Simulation summary

When yttrium oxide (P4₂/nmc, No. 137) is calculated with G0W0 with spin-orbit coupling, the theoretical band gap E_g is 5.12 eV. In the lab, Y2O3 (Ia-3) shows a band gap of 5.6 eV (approximate). When SnSb2Te4 (R-3m) is calculated with r2SCAN, the mean atomic volume is 33.6 Å³/atom. In the lab, SnSb2Te4 (R-3m) shows a volume of 31.94 Å³/atom (diffraction). We ran r2SCAN on ScZrMo₄ (F4̄3m, No. 216) and found that its mean atomic volume is 18.1 Å³/atom. We ran HSE06 on Gd₂MoO₆ (C2/c, No. 15) and found that its theoretical min. direct gap is 3.46 eV. When it is measured, the band gap is 3.28 eV (powder, absorption edge from reflection spectrum). We ran r2SCAN on Ni₄Si₃As (Pm, No. 6) and found that its net magnetic moment μ is 0.00 μB/atom. When V2GeAs3 (Cm) is calculated with r2SCAN, the bulk modulus K is 106 GPa. When Ca₃Ge₄ (Immm, No. 71) is calculated with r2SCAN, the enthalpy of formation is -0.61 eV/atom. When AgZn₂AlTe₄ (P4̄2m, No. 111) is calculated with r2SCAN+rVV10, the bulk modulus K is 52 GPa.